Calculated properties

| compound | symmetry | case | observed | functional | remark | result |
|---|---|---|---|---|---|---|
| Ga2SiSnSr3 | No. 44 | shear strain of +2.25% between the [001] and [100] directions | - | PET-OMAD-S (machine-learned potential) | without LO-TO splitting | highest phonon wavenumber at q = 0 (without LO–TO splitting) 276 cm-1 |
| ScAg3As2O8 | C2/m | +3% uniaxial strain along [010] | - | TM | - | volume per atom 13.5 Å3/atom |
| AlSiP | P3m1 | -3% uniaxial strain along [0001] | - | evGW0@PBEsol | - | computed minimum direct band gap 2.317 eV |
| MgCdSeS | P1 | - | - | r²SCAN | - | lowest optical-branch frequency at the BZ center (negative for an imaginary mode) 40.48 cm-1 |
| CaCuO2 | No. 123 | - | - | vdW-DF2 | - | E_f -2.21 eV atom⁻¹ |
| HfTi4NbN6 | P4/mmm | - | - | optB88-vdW | doubtful: it includes the strain energy of another functional's geometry | E_f -1.91 eV atom⁻¹ |
| PbGe | Imm2 | - | - | HSEsol | - | volume per atom 30.5 Å3/atom |
| ScHfGa6 | P4/mmm | - | - | vdW-DF2 | - | volume per atom 19.5 Å3/atom |
| SrLa2SnO6 | R-3 | - | - | HSE06 | - | computed minimum direct band gap 5.828 eV |
| Au3GeSr2 | No. 166 | - | - | r²SCAN | - | lowest optical-branch frequency at the BZ center (negative for an imaginary mode) 36.83 cm-1 |
| ordered Rb0.5K2.5P | No. 156 | biaxially strained by +1.5% in the (0001) plane, cell otherwise fixed | - | r²SCAN | - | lowest optical-branch frequency at the BZ center (negative for an imaginary mode) 48.65 cm-1 |
| ZnIn4N4S | R3m | - | - | r2SCAN+SOC | - | computed VBM–CBM gap 0.00 eV |
| As2CaGeO8 | No. 12 | - | - | QSGW | - | computed minimum direct band gap 7.101 eV |
| GeNiTa | No. 62 | - | - | r²SCAN | - | mass density 12.36 g/cm3; average nearest-neighbor distance 2.443 angstrom; lattice parameter along the a axis 6.263 angstrom; length of lattice vector b 3.748 angstrom; c lattice constant 7.152 angstrom; mean Ta-site bond distance (CN = 11) 2.786 angstrom |
| In3Al2AsSb4 | R3m | -1.5% biaxial strain in the (0001) plane, other dimensions held | - | BEEF-vdW | - | strain energy per atom 4.873 meV atom⁻¹; mean in-plane stress σ_∥ (positive = tensile) -1.628 GPa |
| Ir2RuW | No. 38 | - | - | r2SCAN+SOC | - | computed VBM–CBM gap 0.00 eV |
| BaCu2TiO3Se | P1 | - | - | PBEsol | - | average electron effective mass 1.73 m₀ |
| AlGa2Mo3Sb3 | No. 42 | - | - | r²SCAN | - | volume per atom 17.2 Å3/atom |
| ordered MgS0.5Te0.5 | No. 122 | - | - | PBEsol | - | volume per atom 27.4 Å3/atom |
| GeSi2 | No. 141 | +2% [100] uniaxial strain | - | sX-LDA | - | computed minimum direct band gap 0.557 eV |
| GeO2 | No. 141 | - | GeO2 (P42/mnm): volume 9.23 Å³/atom (diffraction) | AM05 | - | volume per atom 10.5 Å3/atom |
| CNNb2Ta2 | No. 164 | - | - | PET-MAD-S 1.6 (machine-learned potential) | - | lowest optical-branch frequency at the BZ center (negative for an imaginary mode) 45.07 cm-1 |
| SrRu2GeAs | I4mm | - | - | PBEsol | without LO-TO splitting | highest phonon wavenumber at q = 0 (without LO–TO splitting) 281 cm-1 |
| C2Fe2La | No. 139 | - | - | r²SCAN | - | lowest optical-branch frequency at the BZ center (negative for an imaginary mode) 96.97 cm-1 |